First-principles data

Within PBE, ordered PbZr₀.₅Ti₀.₅O₃ (P4/mmm) (remark: without LO-TO splitting) is found to have a maximum zone-center phonon frequency (no LO-TO splitting) of 708 cm^-1.

Within MACE-MPA-0 (machine-learned potential), ZrSi₄CGe₄ (Imm2) is found to have a B0 of 76 GPa.

Within CHGNet 0.3.0 (machine-learned potential), TiTaO₄ (R3̄m) is found to have a B0 of 255 GPa.

Within r2SCAN+D3(BJ), W₃SnSe₃Te₅ (Pm) is found to have an E_form of -0.1 eV atom⁻¹.

Within SevenNet-l3i5 (machine-learned potential), ordered Ge₀.₃₇₅Si₀.₆₂₅ (Amm2) (-1.6% uniaxial deformation along [010]) is found to have a volume per atom of 21 Å^3/atom.

SnPt₂S₆ (P3̄m1) (under biaxial strain of +2% in the (0001) plane, other dimensions fixed) was studied in PBE+D3(BJ), where its energy difference ΔE with respect to the unstrained lattice equals 10.64 meV per atom and its average in-plane stress (σxx + σyy)/2 (tensile > 0) equals 4.378 GPa.

HfMoS₄ (P6̄m2) was studied in r2SCAN+D3(BJ), where its ρ equals 5.603 g/cm^3, its average nearest-neighbor distance equals 2.477 angstrom, its a-axis length equals 3.347 angstrom, its lattice parameter c equals 12.30 angstrom and its average of the 6 shortest interatomic distances from the Hf site equals 2.508 angstrom.

Cd4TeSe2S (P-42m) was studied in WC (remark: doubtful: it includes the strain energy of another functional's geometry), where its E_form equals -0.5 eV atom⁻¹.

Within PBEsol, ordered In₀.₅Al₀.₅As₀.₇₅Sb₀.₂₅ (Pm) (remark: without LO-TO splitting) is found to have a maximum zone-center phonon frequency (no LO-TO splitting) of 349 cm^-1.

CePd2Si2 (I4/mmm) (-0.8% biaxial strain in the (001) plane) was studied in PBEsol, where its out-of-plane strain normal to (001) equals 0.852 %.

Mo2S3Se (P21/m) was studied in PBE+D3(BJ), where its volume per atom equals 18 Å^3/atom.

Within LDA, CsCdN₃O₆ (R3) is found to have a calculated smallest direct gap of 2.219 eV.

Within PBEsol, Sr₂NbSnO₆ (P4/mmm) is found to have an E_form of -2.6 eV atom⁻¹.

Within HSE06, ordered Zr₀.₅Ti₀.₅O₂ (I4̄m2) (under biaxial strain of +1.6% in the (001) plane, other dimensions fixed) is found to have a calculated Eg of 3.5 eV. When unstrained Zr0.5Ti0.5O2 (alloy, Pbcn) is measured, the band gap is 3.65 eV (diffuse reflectance at room temperature).

A 2D slab of ZrMoS₄ (+0.5% equibiaxial in-plane strain) was studied in PBEsol, where its average nearest-neighbor distance equals 2.440 angstrom, its vertical distance between the top and bottom atoms equals 3.171 angstrom, its shortest Zr–neighbor distance in the first coordination shell equals 2.517 angstrom and its maximum first-shell bond length around zirconium equals 2.600 angstrom.

Within SevenNet-0 (machine-learned potential), BaCaNb2O6 (P4/mmm) is found to have a B0 of 171 GPa.

ordered W₀.₅Mo₀.₅Te₂ (Cm) (at 4 gigapascals) was studied in PBE+D3(BJ) (remark: doubtful), where its ⟨ε∞⟩ equals 19.43 and its direction-averaged n(0) equals 4.408.

Within PBEsol, Mg₇Li (P6̄m2) is found to have a near-Fermi-level density of states (DOS, window half-width ≈ 0.2 eV) of 0.388 states/eV per atom.

Fe₃Ni₂ (C2/m) ((100) biaxial strain, ε = -2.4%) was studied in CHGNet 0.3.0 (machine-learned potential), where its volume per atom equals 11 Å^3/atom.

A 2D slab of MoReSe₄ (uniaxially strained in-plane by +0.8%, normal to a shortest lattice vector) was studied in r2SCAN, where its near-Fermi-level density of states (DOS, window half-width ≈ 0.2 eV) equals 0.460 states/eV per atom.

Within r2SCAN, ordered Cs₀.₅K₀.₅NbO₃ (P4/mmm) is found to have an E_form of -2.6 eV atom⁻¹.

ordered Hf₀.₅Ti₀.₅O₂ (P2₁/m) was studied in HSEsol, where its calculated smallest direct gap equals 5.023 eV.

PbSnO₃ (Amm2) ((010) biaxial strain, ε = +2.25%) was studied in PBEsol, where its energy difference ΔE with respect to the unstrained lattice equals 9.406 meV per atom and its average in-plane stress (σxx + σyy)/2 (tensile > 0) equals 4.944 GPa.

Within LDA, CoI₂ (P4/mmm) (remark: not the ground state) is found to have a magnetic moment per atom of 0.8 μ_B/atom.